{"formula": "SnTiSr2O6", "sg": "I4/m", "xc": "LAK", "calculated E_gap [eV]": 3.93}
{"formula": "InTa3", "sg": "P4/mmm", "case": "+2.4% biaxial strain parallel to (100), zero out-of-plane strain", "xc": "mBEEF", "average DOS within approximately ±0.2 eV of the Fermi level [states/eV per atom]": 0.533, "mean Fermi speed [10⁵ m/s]": 3.619, "energy relative to the unstrained structure [meV atom⁻¹]": 21.40, "mean in-plane stress σ_∥ (positive = tensile) [GPa]": 7.678}
{"formula": "W2NiCoP4", "sg": "P-3m1", "xc": "DFT-LDA", "mean atomic volume [A^3/atom]": 12.8}
{"formula": "Mg2SiO4 (magnesium orthosilicate)", "sg": "Cmc2_1", "case": "(001) biaxial strain, ε = -1.2%", "xc": "DFT (r2SCAN)", "remark": "without LO-TO splitting", "highest-frequency Γ mode without LO–TO splitting [cm^-1]": 900, "observed": "unstrained Mg2SiO4 (spinel, Fd-3m): highest zone-centre phonon 837 cm⁻¹ (powder, micro-Raman)"}
{"formula": "AgAlS2 (silver aluminium sulfide)", "sg": "P-4m2", "xc": "hybrid DFT (HSE06)", "mean atomic volume [A^3/atom]": 21.4, "observed": "AgAlS2 (P3m1): volume 18.14 Å³/atom (diffraction)"}
{"formula": "AlPdTi", "sg": "P6_3/mmc", "xc": "DFT (r2SCAN)", "formation energy [eV/atom]": -0.70}
{"formula": "HgSiAsH", "sg": "P3m1", "case": "same cell size and shape as HgSiPH", "xc": "rev-vdW-DF2", "calculated E_gap [eV]": 0.86}
{"formula": "AuSbO4", "sg": "C2/c", "xc": "DFT (PBEsol)", "ε(0)": 8.1}